First-principles data

1. elpasolite Cs2AgInCl6: PBE lattice constant a 10.65 Å, density 3.860 g/cm³, mean distance to the nearest neighbour 2.824 Å; vs measured: a = 10.481 Å (cubic double perovskite (elpasolite), powder XRD)
2. SnGeSb2Te5 (space group Cm, No. 8), uniaxial strain ∥ [001]: +1%: r2SCAN lattice constant a 13.96 Å, lattice constant b 6.177 Å, lattice constant c 9.902 Å, density 5.941 g/cm³, mean distance to the nearest neighbour 2.865 Å, shortest distance from Te to its first shell of neighbours 2.719 Å; vs measured: unstrained SnGeSb2Te5 (trigonal, P-3m1): density = 6.46 g/cm³ (X-ray density)
3. Au7In3Sn2Bi3 (space group P3m1, No. 156), -0.5% equibiaxial strain in (0001): PBE lattice constant a 4.598 Å, lattice constant c 20.68 Å, density 11.35 g/cm³, mean distance to the nearest neighbour 2.893 Å, shortest distance from Au to its first shell of neighbours 2.788 Å, longest distance from Au to its first shell of neighbours 3.419 Å
4. Ba2SnTiO6 (space group P4/mmm, No. 123), -1.6% equibiaxial strain in (001): PBE lattice constant a 5.710 Å, lattice constant c 4.174 Å, density 6.554 g/cm³, mean distance to the nearest neighbour 2.177 Å, shortest distance from Sn to its first shell of neighbours 2.075 Å, longest distance from Sn to its first shell of neighbours 2.087 Å
5. ZrTi3Si3Ge (space group Pm, No. 6): PBEsol lattice constant a 5.092 Å, lattice constant b 3.640 Å, lattice constant c 7.148 Å, density 5.242 g/cm³, mean distance to the nearest neighbour 2.509 Å, β of the conventional cell 110.5 °
6. Y2Sc3N5 (space group C2/m, No. 12): PBEsol lattice constant a 10.85 Å, lattice constant b 3.279 Å, lattice constant c 8.043 Å, density 5.108 g/cm³, mean distance to the nearest neighbour 2.243 Å, β of the conventional cell 119.6 °
7. Li3PS2Se2 (space group Fmm2, No. 42): PBE lattice constant a 9.013 Å, lattice constant b 9.185 Å, lattice constant c 8.461 Å, density 2.597 g/cm³, mean distance to the nearest neighbour 2.272 Å, shortest distance from P to its first shell of neighbours 2.069 Å
8. Ni2In3 (space group P-3m1, No. 164), +1.5% equibiaxial strain in (11-20): PBEsol lattice constant a 4.378 Å, lattice constant c 5.356 Å, density 8.749 g/cm³, mean distance to the nearest neighbour 2.628 Å, shortest distance from In to its first shell of neighbours 2.614 Å, longest distance from In to its first shell of neighbours 3.186 Å; vs measured: unstrained Ni2In3 (P-3m1): a = 4.39 Å (experimental value quoted from a crystallographic compilation)